Calculated properties

revPBE run on ZrHfCN in Cm, No. 8, +2% biaxial strain in the (010) plane finished: density of states N(E) averaged over approximately EF ± 0.2 eV = 0.257 states/eV per atom, E_strained − E_unstrained = 15.69 meV/atom, avg. in-plane stress (+ = tension) = 9.670 GPa
r2SCAN run on InGa3Al2P6 in Pm, No. 6 (remark: doubtful: it includes the strain energy of another functional's geometry) finished: formation energy per atom = -0.56 eV per atom
PBEsol run on AgCuSe in P4/nmm, No. 129 (remark: doubtful) finished: density of states N(E) averaged over approximately EF ± 0.2 eV = 0.099 states/eV per atom
PBE+D3(BJ) run on ordered MgBr1.5I0.5 in P3m1, No. 156, +3% uniaxial strain along [11-20], other dimensions held finished: E_strained − E_unstrained = 4.044 meV/atom, longitudinal stress in uniaxial tension (+) or compression (−) = 1.550 GPa
PBEsol run on MgZn2Se3 in Imm2, No. 44 finished: static dielectric constant = 9.2
r2SCAN run on Sc3In3AlN7 in Cm, +3% biaxial strain in the (001) plane finished: calculated Eg^dir = 1.719 eV
PBEsol run on Ni9Sn2Sb in I4/mmm, No. 139 finished: calculated E_gap = 0.00 eV
PET-OMat-S (machine-learned potential) run on Ni3Sn2Sb2 in C2/m, No. 12, +1% uniaxial strain along [001] finished: atomic volume = 18.5 Å^3/atom
PBEsol run on Pb2SSe, sheet, +2% uniaxial strain along a shortest lattice vector finished: lateral strain ε_lat (in-plane) = -1.211 %
PBE run on VS2, 2D sheet, on the lattice of TaS2 finished: net magnetization = 0.33 μB per atom
PET-OMAD-S (machine-learned potential) run on Cs2AgInI6 in P4/mmm, No. 123 finished: second-order elastic constant C44 = 6.30 GPa
PET-OMAD-S (machine-learned potential) run on Pb3MgSnS5 in I4mm, No. 107 finished: formation energy per atom = -0.68 eV per atom
PBE+D3(BJ) run on SbGaNP in Pm, No. 6, +1.5% uniaxial strain along [001] finished: density of states N(E) averaged over approximately EF ± 0.2 eV = 0.108 states/eV per atom
PBE run on Sr6Ru2ZnO12 in C2/m, No. 12 finished: unit-cell edge length a = 16.67 angstrom, lattice constant b = 5.552 angstrom, c = 6.978 angstrom, density = 5.521 g/cm3, mean nearest-neighbour distance = 2.122 angstrom, ∠(a, c) of the conventional cell = 113.5 °
PBEsol run on LiRu3Si2 in P6/mmm, No. 191 finished: formation energy per atom = -0.06 eV per atom
Stillinger-Weber (force field) run on HgZnSSe in P3m1, -1.2% biaxial strain in the (10-10) plane finished: atomic volume = 23.6 Å^3/atom
r2SCAN run on Al6PAs5 in Cm finished: density = 3.494 g/cm3, mean nearest-neighbour distance = 2.430 angstrom, unit-cell edge length a = 17.38 angstrom, lattice constant b = 3.993 angstrom, c = 7.986 angstrom, ∠(a, c) of the conventional cell = 103.3 °
WC run on MnFePtNi in Pmmm, No. 47, +0.8% biaxial strain in the (010) plane finished: density of states N(E) averaged over approximately EF ± 0.2 eV = 1.114 states/eV per atom, avg. Fermi velocity vF = 2.870 10⁵ m/s, spin polarization near the Fermi level = -37.06 %, maximum atom-resolved spin moment = 3.260 Bohr magnetons
r2SCAN run on HfRhSi in P-62m, No. 189, on the lattice of HfRhGe finished: mean nearest-neighbour distance = 2.602 angstrom, average nearest-neighbor distance at the 9-coordinate Si site = 2.667 angstrom
GFN1-xTB (tight binding) run on zinc-blende GaN, +1.5% uniaxial strain along [001] finished: atomic volume = 13.0 Å^3/atom [measured: unstrained GaN (P63mc): volume 11.52 Å³/atom (diffraction)]
r2SCAN run on NbMn2Al in Fm-3m, No. 225 finished: calculated E_gap = 0.00 eV
SevenNet-0 (machine-learned potential) run on Ba3Ti2SnO9 in Cmmm, No. 65 (remark: without LO-TO splitting) finished: top zone-centre optical mode = 678 cm^-1
PBEsol run on B2 InBi finished: atomic volume = 28.0 Å^3/atom [measured: InBi (P4/nmm): volume 29.88 Å³/atom (diffraction)]
PET-OMAD-S (machine-learned potential) run on Ga4Al2N5P in P3m1, -1.2% biaxial strain in the (0001) plane finished: E_strained − E_unstrained = 3.544 meV/atom, avg. in-plane stress (+ = tension) = -3.905 GPa
rVV10 run on VHfTaC3 in P-3m1, No. 164, -1.6% uniaxial strain along [0001] finished: density of states N(E) averaged over approximately EF ± 0.4 eV = 0.336 states/eV per atom
MACE-MPA-0 (machine-learned potential) run on VZnAs in C2 (remark: without LO-TO splitting) finished: top zone-centre optical mode = 230 cm^-1
PBEsol run on ordered Hf0.5Zr0.5O2 in I41/a, No. 88 finished: unit-cell edge length a = 5.056 angstrom, c = 10.32 angstrom, density = 8.399 g/cm3, mean nearest-neighbour distance = 2.070 angstrom
PBE run on In6AlGaS8 in Amm2, No. 38 finished: CBM effective mass = 0.53 m_e
PBEsol run on TiCo6Ge6 in P6/mmm, +2% biaxial strain in the (11-20) plane finished: lattice strain perpendicular to the (11-20) planes = -1.299 %
PET-OMat-S (machine-learned potential) run on TiSiN2O in P21, No. 4, +1.5% biaxial strain in the (001) plane finished: E_strained − E_unstrained = 3.107 meV/atom, avg. in-plane stress (+ = tension) = 2.322 GPa
PBEsol run on MnFePtCo in Pmmm, +0.5% biaxial strain in the (100) plane finished: atomic volume = 12.1 Å^3/atom
PBE+D3 run on β-Sn3N4 in P63/m finished: bulk modulus B = 103 GPa [measured: Sn3N4 (Fd-3m): bulk modulus 158 GPa (powder, high-pressure X-ray diffraction in argon)]